Formula	Symmetry	Case	Functional	Remark	Result	experiment
Hf3PbC2	P63/mmc, #194	-	PBEsol	-	formation energy per atom -0.86 eV/atom	-
Zr4NiGaN2	P-6m2, #187	+0.75% biaxial strain parallel to (0001)	PBEsol	-	mean density of states in a window of roughly ±0.2 eV centred on EF 0.690 states/eV per atom; strain energy per atom 1.493 meV/atom; mean biaxial stress (tension positive) 1.888 GPa	-
Sc2GeO5	C2/c, #15	[010] axis strained uniaxially by +2%	HSE06	-	calculated band gap Eg 6.09 eV	-
HfZr2Se6	P-31c, #163	-	PET-OMat-S+D3(BJ) (machine-learned potential)	-	volume 24.3 Å^3/atom	-
scheelite-type BaMoO4	I41/a	+3% biaxial strain in the (001) plane	PBEsol	-	volume 16.9 Å^3/atom	unstrained BaMoO4 (I41/a): volume = 16.67 Å³/atom (298 K, diffraction)
RuCoCuAl	P4mm	+4.5% shear strain between [001] and [110]	r²SCAN	-	mean density of states in a window of roughly ±0.2 eV centred on EF 0.730 states/eV per atom; Fermi velocity averaged over the Fermi surface 3.210 10⁵ m/s; spin polarisation near the Fermi level -63.65 %; largest atomic spin magnetic moment 1.395 Bohr magnetons; strain energy per atom 11.35 meV/atom; stress in shear 6.594 GPa	-
Hg3Be2Se4Te	R3m, #160	-	PET-OMat-S (machine-learned potential)	-	formation energy per atom -0.24 eV/atom	-
Rh7Cd	Fm-3m, #225	-	HSE06	-	Hill-averaged shear modulus GH 132.2 GPa; polycrystalline Young's modulus (Hill) 337.6 GPa; second-order elastic constant C11 380.3 GPa; second-order elastic constant C12 187.4 GPa; second-order elastic constant C44 163.4 GPa; Poisson's ratio (Hill) 0.277	-
Sc2Si4O11	P-1, #2	3 GPa	LDA	-	volume 13.0 Å^3/atom	-
SrCd2Bi2	P-3m1	-	MACE-MPA-0 (machine-learned potential)	-	formation energy per atom -0.39 eV/atom	-
C4H10Cl2N10Zn	C2/c, #15	4 GPa	r2SCAN+rVV10	doubtful	conduction-band effective mass 8.57 m₀	-
Ag2SiS3	P21/c, #14	+3% biaxial strain parallel to (001)	HSE06	-	calculated smallest direct gap 2.717 eV	-
IrCo4Ni3	P3m1, #156	-	PBEsol	-	mean density of states in a window of roughly ±0.2 eV centred on EF 1.222 states/eV per atom; spin polarisation near the Fermi level -48.02 %; Hill-averaged shear modulus GH 116.9 GPa; polycrystalline Young's modulus (Hill) 303.1 GPa; second-order elastic constant C11 429.4 GPa; second-order elastic constant C12 191.5 GPa	-
InGaSe3	P63/mmc, #194	-	MACE-MPA-0 (machine-learned potential)	-	volume 25.6 Å^3/atom	-
87R-SiC	-	-2.4% biaxial strain parallel to (11-20)	r²SCAN	-	volume 9.9 Å^3/atom	unstrained SiC (R3m): volume = 10.35 Å³/atom (diffraction)
MgHfO3	P4mm, #99	-	vdW-DF2	doubtful: it relaxed to a cell whose proportions differ from the given one's by over 8%	conduction-band effective mass 0.42 m₀	-